First-principles data

Calculations on ScCuRbN2 [P-4m2] (+3% uniaxial strain along [100], other dimensions held) with PBEsol yield a total magnetic moment per atom of 0.00 μB/atom. Calculations on D023-Ga3Zr with PBEsol yield a density of states within about 0.2 eV of the Fermi energy of 0.233 states/eV per atom. Calculations on Au [I4/mmm] with PET-OMat-S (machine-learned potential) (remark: doubtful: it relaxed to a cell whose proportions differ from the given one's by over 8%) yield an incompressibility of 138 GPa. When Au (fcc, Fm-3m) is measured, the bulk modulus is 171 GPa (298 K, from elastic constants). Calculations on GaIn3S4 [I-42m] with r²SCAN yield a lattice parameter along the a axis of 7.859 angstrom, a lattice constant c of 6.359 angstrom, a mass density of 4.587 g cm⁻³ and a mean nearest-neighbor separation of 2.547 angstrom. With PBEsol, we obtain for PtWS4 [P-6m2] (+1% biaxial strain in the (0001) plane) a density of states within about 0.2 eV of the Fermi energy of 0.504 states/eV per atom. With r2SCAN0, we obtain for Sc4Al3N7 [R3m] (remark: doubtful: it includes the strain energy of another functional's geometry) a configurational energy relative to the ordered R-3m structure containing 29% unlike pairs of 0.520 meV/atom. Calculations on zirconium titanate (ZrTiO4) [Pmmm] with PBE yield a computed Eg of 1.86 eV. In the lab, ZrTiO4 (alloy, Pbcn) shows a band gap of 3.65 eV (diffuse reflectance at room temperature). Calculations on NiPdPt2Fe2 [Cm] (+2.4% uniaxial strain along [100]) with LDA yield a maximum first-shell Pt–neighbour separation r_max of 2.681 angstrom and an average Poisson strain of -0.757 %. Calculations on MoWSi2C4 [P3m1] (-1% biaxial strain in the (0001) plane) with PBEsol yield a density of states within about 0.2 eV of the Fermi energy of 0.412 states/eV per atom, an energy difference ΔE with respect to the unstrained lattice of 3.609 meV/atom and a mean in-plane stress σ∥ (positive = tensile) of -4.456 GPa. Calculations on Ge4HfSnO8 [P2/m] with MACE-MPA-0 (machine-learned potential) (remark: doubtful: it relaxed to a cell whose proportions differ from the given one's by over 8%) yield a volume per atom of 15.6 Å³ per atom. Calculations on SiGe [P1] (at 2.5 GPa) with SevenNet-0 (machine-learned potential) (remark: doubtful) yield a frequency of the lowest Γ-point optical mode (negative values denote imaginary frequencies) of 83.19 cm-1. With PBEsol, we obtain for WSi2 [P4/mmm] a mass density of 8.464 g cm⁻³, a mean nearest-neighbor separation of 2.415 angstrom, a lattice parameter along the a axis of 2.992 angstrom, a lattice constant c of 5.261 angstrom and an average of the 8 shortest interatomic distances from the W site of 2.571 angstrom. When WSi2 (tetragonal, I4/mmm) is measured, the density is 9.87 g/cm³ (theoretical density).